Simulation summary

LiAlW2N4 (Pnnm) by DFT (r2SCAN) → ΔE$_{f}$ -1.0 eV atom⁻¹
zinc aluminum silicide (ZnAl$_{2}$Si$_{2}$) (P3) by DFT (r2SCAN) → magnetic moment 0.0 μ_B/atom
gallium niobium tungsten oxide (GaNbWO$_{6}$) (P2$_{1}$/c) by DFT (r2SCAN) → volume 11 Å³ per atom
CoPdZn2 (Fm-3m) by DFT (r2SCAN) → volume 13 Å³ per atom
rock-salt niobium carbide (Fm$\bar{3}$m), compare: mixture by RPBE against the same mixture relaxed again → RPBE reaction energy for formation from the competing phases 36 meV/atom
cadmium polonide (Pnnm), start: HSE06 by G₀W₀@HSE06 with spin-orbit coupling → energy margin of the topological classification (G0W0) 0.08 eV, E$_{inv}$ (G0W0, negative for inverted bands) -0.08 eV
YRhO3 (Pnma) by r²SCAN+rVV10 → ΔE$_{f}$ -2.5 eV atom⁻¹
Cu$_{3}$GeO$_{5}$ (P$\bar{1}$) by hybrid DFT (HSE06) → theoretical electronic band gap 3.3 eV
NaMnP (R-3m) by DFT (r2SCAN) → energy gain ΔE of the spin-spiral (SS) state vs. the lowest collinear state 0.3 meV per magnetic atom
magnesium tungsten molybdenum selenide (MgWMo$_{2}$Se$_{6}$) (C2/c) by r²SCAN+rVV10 → ρ 7.13 g/cm^3, signed distance to the hull of all other phases (positive above) 87 meV/atom, cohesive energy of the solid 4.60 eV atom⁻¹
titanium chromium germanide (TiCrGe) (P$\bar{6}$2m) by DFT (r2SCAN) → largest atom-resolved magnetic moment 2.46 μ_B, magnetisation μ$_{0M}$ 0.45 T, magnitude of the spin polarisation P at the Fermi energy 6 %, energy of the lowest non-ferromagnetic order relative to the ferromagnetic state 146 meV per magnetic atom
Fe$_{6}$CoPt$_{2}$ intermetallic (I4/mmm), (107) slab by DFT (r2SCAN) → surface energy γ 2.1 J/m²
BiSbSe$_{4}$ (P$\bar{1}$) by r²SCAN+rVV10 → theoretical electronic band gap 0.9 eV
manganese ditelluride (P$\bar{3}$m1) by DFT (r2SCAN) → volume 27 Å³ per atom [measured: MnTe2 (Pa-3): volume = 27.89 Å³/atom (diffraction)]
AgMo(PO4)F2 (Cmcm) by r²SCAN+rVV10 → largest atom-resolved magnetic moment 0.97 μ_B, magnetisation μ$_{0M}$ 0.00 T, energy of the lowest non-ferromagnetic order relative to the ferromagnetic state -10 meV per magnetic atom
YCu3Ge2 (I4/mmm) by DFT (r2SCAN) → magnetic moment 0.0 μ_B/atom
NaCa$_{2}$YFe$_{2}$Nb$_{2}$O$_{12}$ (Cc) by r²SCANh → volume 12 Å³ per atom
barium manganese nitride (BaMn$_{2}$N$_{2}$) (Immm) by DFT (r2SCAN) → ρ 5.65 g/cm^3, signed distance to the hull of all other phases (positive above) 25 meV/atom, cohesive energy of the solid 4.27 eV atom⁻¹, total DOS at the Fermi energy 0.29 per eV per atom
cubic ruthenium tetroxide, non-spin-polarized by r²SCAN+rVV10 → ρ 3.82 g/cm^3, cohesive energy of the solid 4.30 eV atom⁻¹ [measured: RuO4 (monoclinic, C2/c): density = 3.29 g/cm³ (298 K)]
indium aluminum arsenide (In$_{3}$Al$_{5}$As$_{8}$) (P$\bar{4}$), light: lamp, lifetime: 1, gap: HSE06, bands: semilocal by HSE06, with r²SCAN's spin-orbit correction → theoretical bandgap of the PV cell absorber 1.77 eV
manganese cobalt germanide (Mn$_{9}$CoGe$_{4}$) (I222) by DFT (r2SCAN) → ρ 7.19 g/cm^3, signed distance to the hull of all other phases (positive above) 34 meV/atom, cohesive energy of the solid 3.69 eV atom⁻¹, total DOS at the Fermi energy 0.60 per eV per atom
LiMnNi$_{4}$Ga$_{2}$ intermetallic (Pmmm) by DFT (r2SCAN) → magnetic moment 0.6 μ_B/atom
Sr$_{3}$PbPoTe$_{3}$ (Pm$\bar{3}$m) by r²SCAN+rVV10 (remark: with spin-orbit coupling) → signed distance to the hull of all other phases (positive above) 56 meV/atom
Ti$_{2}$GeO$_{3}$ (Pmc2$_{1}$) by r²SCAN+U → largest atom-resolved magnetic moment 0.65 μ_B, magnetisation μ$_{0M}$ 0.00 T
MgZn2Be2Te5 (C2) by r²SCAN+rVV10 → ρ 5.06 g/cm^3, signed distance to the hull of all other phases (positive above) 24 meV/atom, cohesive energy of the solid 3.13 eV atom⁻¹
NiAlAsSe (P3m1) by r²SCAN+rVV10 → ρ 5.33 g/cm^3, signed distance to the hull of all other phases (positive above) 76 meV/atom, cohesive energy of the solid 4.18 eV atom⁻¹, total DOS at the Fermi energy 0.25 per eV per atom
ThCr2Si2-type BaRh$_{2}$As$_{2}$ by DFT (r2SCAN) → ρ 7.65 g/cm^3, signed distance to the hull of all other phases (positive above) -102 meV/atom, cohesive energy of the solid 4.67 eV atom⁻¹, total DOS at the Fermi energy 0.65 per eV per atom
Nb$_{2}$Cr$_{2}$Mn$_{2}$Ga$_{3}$C$_{3}$ (C2/c) by DFT (r2SCAN) → volume 12 Å³ per atom
SmS (Fm-3m) by the Hubbard-I limit (on PBEsol, with multiplets scaled to measurement) → unoccupied 4f state energy measured from the Fermi energy 0.33 eV, Ln valence from DFT+Hubbard-I 3
ZrAu2Al2 (I4/mmm) by DFT (r2SCAN) → largest atom-resolved magnetic moment 0.56 μ_B, magnetisation μ$_{0M}$ 0.11 T, magnitude of the spin polarisation P at the Fermi energy 15 %, energy of the lowest non-ferromagnetic order relative to the ferromagnetic state 6 meV per magnetic atom
ThUTc$_{4}$ intermetallic (F$\bar{4}$3m) by DFT (r2SCAN) → volume 19 Å³ per atom
cesium cobalt bromide (CsCoBr$_{3}$) (P6$_{3}$/mmc) by hybrid DFT (HSE06) → theoretical direct gap E$_{g}$^dir 2.94 eV